Within HSE06, orthorhombic LaNi₂PN (space group Cmcm, No. 63) is found to have a density of states within about 0.4 eV of the Fermi level of 0.394 states/eV per atom.
Within LDA, rhombohedral NaAuF₆ (space group R3̄m, No. 166) (at a pressure of 1.5 GPa) (remark: without LO-TO splitting) is found to have a highest zone-center phonon of 637 cm⁻¹.
orthorhombic Nb₅Mn (space group Cmmm, No. 65) was studied in HSE06, where its lowest optical phonon at the zone centre (negative if imaginary) equals 120.4 cm⁻¹.
tetragonal TiAuZn₂ (space group P4/mmm, No. 123) was studied in r²SCAN, where its density equals 10.03 g/cm³, its mean distance to the nearest neighbour equals 2.772 Å, its lattice constant a equals 3.921 Å, its lattice constant c equals 4.044 Å and its mean distance from the Zn site to its 12 nearest neighbours equals 2.802 Å.
Within PBEsol, NaHgTe (space group C2/m) is found to have a volume of 31.6 Å³ per atom.
orthorhombic ZrPd₅ (space group Cmmm, No. 65) was studied in HSE06, where its formation energy equals -0.76 eV per atom.
Within PBEsol, cubic Sr₄Zr₃PbO₁₂ (space group Im3̄m, No. 229) (same cell size and shape as Ba₄Zr₃PbO₁₂) is found to have a calculated band gap of 2.31 eV.
Within r²SCAN, Cs3KRb2Au3Br3 (space group Cm) (remark: without LO-TO splitting) is found to have a highest zone-center phonon of 102 cm⁻¹.
Within LDA, trigonal Ba₃Sc₂ZrS₉ (space group P3̄m1, No. 164) is found to have a density of states within about 0.4 eV of the Fermi level of 0.543 states/eV per atom.
Within HSE06, tetragonal La₄Au₂O (space group I4/mmm, No. 139) is found to have a lowest optical phonon at the zone centre (negative if imaginary) of 37.69 cm⁻¹.
Within PBEsol, SrNbSbO6 (space group P312) is found to have a mean lattice thermal conductivity at 300 K of 4.212 W/(m K), a lattice thermal conductivity across the c axis at 300 K of 4.855 W/(m K), a lattice thermal conductivity along the c axis at 300 K of 2.925 W/(m K) and a mean lattice thermal conductivity at 300 K with a single isotope of each element of 4.218 W/(m K).
Measurements on ScSi (Cmcm) find a = 3.988, b = 9.882, c = 3.659 Å (powder, experimental cell quoted from ICSD 42946, on the paper's own axes). Measurements on ScSi (Cmcm) at ambient pressure find a density of 3.363 g/cm³ (X-ray). CrB-type scandium monosilicide (at a pressure of 7.5 GPa) was studied in r²SCAN, where its lattice constant a equals 3.903 Å, its lattice constant b equals 9.700 Å, its lattice constant c equals 3.591 Å, its density equals 3.569 g/cm³, its mean distance to the nearest neighbour equals 2.548 Å and its shortest distance from Sc to its first shell of neighbours equals 2.710 Å.
tetragonal YScIn₂N₄ (space group I4/mmm, No. 139) was studied in LDA (remark: without LO-TO splitting), where its highest zone-center phonon equals 500 cm⁻¹.
Within r2SCAN+SOC, monoclinic BaSr₃Zn₄In₄ (space group Pm, No. 6) is found to have a density of states within about 0.4 eV of the Fermi level of 0.503 states/eV per atom.
orthorhombic calcium zirconate (space group Cmcm, No. 63) was studied in LDA, where its hole mass (harmonic mean over directions) equals 0.944 m_e.
tetragonal HfRhAu₂ (space group P4/mmm, No. 123) was studied in BEEF-vdW (remark: without LO-TO splitting), where its highest zone-center phonon equals 167 cm⁻¹.